{"compound": "Na1 Sb1 Te2 (11-20)", "space_group": "R-3m, No. 166", "system": "8.7 Å film", "method": "LDA", "calculated direct band gap [eV]": 1.029, "expt.": "bulk Na1 Sb1 Te2 (alloy, Fm-3m): band gap 0.47 eV"}
{"compound": "AuCuGe2", "space_group": "P-3m1", "system": "(10-10) surface, 6.9 Å film", "method": "PBE", "work function φ [eV]": 4.3}
{"compound": "TiTaRu2", "space_group": "P4/mmm", "system": "(110) surface, 4.3 Å film", "method": "PET-MAD-S 1.6 (machine-learned potential)", "specific surface energy [J/m2]": 2.4}
{"compound": "Al2 As3 Ga2 Sb1 (11-20)", "space_group": "R3m, No. 160", "system": "6.1 Å film", "method": "PBEsol", "specific surface energy [J/m2]": 0.7}
{"compound": "CoAl2", "space_group": "I4/mmm", "system": "(001) surface, 8.3 Å film", "method": "PBE", "specific surface energy [J/m2]": 1.7}
{"compound": "alpha-elemental iron (001)", "system": "5.6 Å film", "method": "PET-OMat-S (machine-learned potential)", "specific surface energy [J/m2]": 2.6, "expt.": "Fe (δ, Im-3m): mean surface energy 1.91 J/m² (at melting point, in argon, zero creep)"}
{"compound": "BaPbS2", "space_group": "P21/c", "method": "PBE", "mean atomic volume [Å3/atom]": 32}
{"compound": "titanium vanadium oxide (TiVO4)", "space_group": "Cmmm, No. 65", "system": "(100) surface plane, 6.5 Å film", "method": "PW91", "electron affinity [eV]": 5.5}
{"compound": "ordered Sn0.75Si0.25O2", "space_group": "Immm, No. 71", "method": "LDA", "calculated bandgap [eV]": 1.6}
{"compound": "C3 Hf4 N1", "space_group": "Pm-3m, No. 221", "method": "PBE", "average DOS within approximately ±0.4 eV of the Fermi level [states/eV per atom]": 0.194}
{"compound": "rhombohedral zinc thioindate", "space_group": "R3m, No. 160", "system": "isolated sheet, 2 layers", "method": "PBE+D3(BJ)", "remark": "doubtful", "work function φ [eV]": 3.9}
{"compound": "hafnium niobium tungsten carbide (HfNbW2C3)", "space_group": "R3m, No. 160", "system": "neutral missing Nb atom (v_Nb), 28-atom cell", "method": "r²SCAN", "average displacement of first-nearest-neighbor atoms away from the defect site [Å]": 0.045, "largest atomic shift in the host crystal [Å]": 0.310}
{"compound": "scandium indium nitride (Sc2InN3)", "space_group": "Immm, No. 71", "system": "(010) surface plane, 9.1 Å film", "method": "PBEsol", "average nearest-neighbor distance ⟨dNN⟩ [Å]": 2.214, "z_max − z_min of the slab's atomic positions [Å]": 6.864, "min. internuclear distance [Å]": 2.161}
{"compound": "vanadium tin hydride (VSnH)", "space_group": "P-6m2, No. 187", "method": "revPBE", "remark": "doubtful: it includes the strain energy of another functional's geometry", "ΔEf [eV atom⁻¹]": 0.1}
{"compound": "2H-tungsten(IV) selenide", "space_group": "P6_3/mmc, No. 194", "system": "Sb substitutional on W (Sb_W), 1 in 8", "method": "HSE06", "remark": "doubtful: the step to a band edge, which was taken from another method's bands, may not hold here", "calculated ε(lowest unoccupied) − ε(highest occupied) [eV]": 0.000}
{"compound": "Al1 B3 N4", "system": "isolated sheet", "method": "PBEsol", "electron affinity [eV]": 1.3}
{"compound": "intermetallic CoPt2Ni (110)", "space_group": "Pmmm, No. 47", "system": "8.6 Å film", "method": "PW91", "magnetic moment per atom [μB per atom]": 0.9}
{"compound": "monoclinic GaAlO3 (100)", "space_group": "C2/m, No. 12", "system": "11.5 Å film", "method": "PBE", "electron affinity [eV]": 3.4}
{"compound": "ordered Sc0.5In0.5N (110)", "space_group": "P4/mmm, No. 123", "system": "6.8 Å film", "method": "HSE06", "calculated direct band gap [eV]": 1.339}
{"compound": "Ga6 N5 P1", "space_group": "Cm, No. 8", "method": "PBEsol", "bulk modulus [GPa]": 158}
{"compound": "GaAl2N3", "space_group": "P3m1", "system": "Si substituting for Al (site 2 of 2), 1 in 8", "method": "mBJ", "remark": "doubtful", "total spin moment ms of the cell [μB]": 0.000, "largest atomic spin magnetic moment [μB]": 0.000}
{"compound": "intermetallic NbWAl6", "space_group": "P4/mmm, No. 123", "system": "neutral missing Nb atom (v_Nb), 32-atom cell", "method": "LDA", "average DOS within approximately ±0.4 eV of the Fermi level [states/eV per atom]": 0.420}
{"compound": "C1 Hf2 N1 (010)", "space_group": "C2/m, No. 12", "system": "6.5 Å film", "method": "rev-vdW-DF2", "remark": "doubtful: it includes the strain energy of another functional's geometry", "specific surface energy [J/m2]": 3.7}
{"compound": "intermetallic Mg6AuAg", "space_group": "P4/mmm, No. 123", "method": "PBEsol", "average DOS within approximately ±0.4 eV of the Fermi level [states/eV per atom]": 0.340}
{"compound": "InS", "space_group": "P63/mmc", "system": "sheet, 1 layer", "method": "r2SCAN+D3(BJ)", "effective mass of electrons [m0]": 0.26}
{"compound": "TaSi3C2Ge2", "space_group": "Cm", "system": "Sb substituting for Si (site 1 of 3), 1 in 9", "method": "PBE", "remark": "doubtful: it includes the strain energy of another functional's geometry", "substitution energy E_sub [eV]": 2.4}
{"compound": "chalcopyrite CGSe (110)", "system": "4.0 Å film", "method": "r2SCAN+D3(BJ)", "calculated bandgap [eV]": 2.1, "expt.": "bulk CuGaSe2 (chalcopyrite, I-42d): band gap 1.68 eV"}
{"compound": "ScSbSe2Te", "space_group": "R3m", "method": "PBE", "directionally averaged hole effective mass (harmonic mean) [m0]": 0.550}
{"compound": "elemental rhodium (Rh)", "space_group": "Cmcm, No. 63", "method": "PBE", "mean atomic volume [Å3/atom]": 14, "expt.": "Rh (Fm-3m): volume 13.75 Å³/atom (diffraction)"}
{"compound": "CoNiSi", "space_group": "Pnma", "method": "PBEsol", "mean atomic volume [Å3/atom]": 10}
{"compound": "carbon (C)", "space_group": "Fd-3m, No. 227", "system": "neutral C self-interstitial (C_i), 54-atom cell, from the pure elements", "method": "SevenNet-l3i5 (machine-learned potential)", "ΔEf [eV]": 8.9}
{"compound": "ordered CoGe0.25Si0.75", "space_group": "R3, No. 146", "system": "neutral H interstitial (H_i), 32-atom cell, from the pure elements", "method": "AM05", "remark": "doubtful: it includes the strain energy of another functional's geometry", "ΔEf [eV]": 0.6}